r²SCAN+SOC run on ordered Hf0.5Ti0.5Au (space group P4mm), at 5 GPa finished: V/N = 17 Å^3/atom
r2SCAN meta-GGA run on NaLiHfF6 (space group P312) finished: V/N = 12 Å^3/atom
MACE-MPA-0 (machine-learned potential) run on ordered Rb0.5Na0.5InBr2 (space group P2/m) finished: V/N = 37 Å^3/atom
GGA-PBEsol run on C2TiV2 (space group R-3m) finished: V/N = 10 Å^3/atom
GGA-PBEsol run on GaSb, at 4 GPa finished: V/N = 27 Å^3/atom
GGA-PBEsol run on GaNaO4Zn2 (space group I-42m), biaxial ε∥ = +1%, (110) plane finished: V/N = 12 Å^3/atom
r²SCAN+D3(BJ) run on 4H-Ge (space group P63/mmc), -2.4% uniaxial strain along [11-20] finished: V/N = 22 Å^3/atom; vs experiment: unstrained Ge (Fd-3m): volume = 22.64 Å³/atom (298 K, diffraction)
r²SCAN+SOC run on Al3B2N3P2 (space group R3m) finished: V/N = 11 Å^3/atom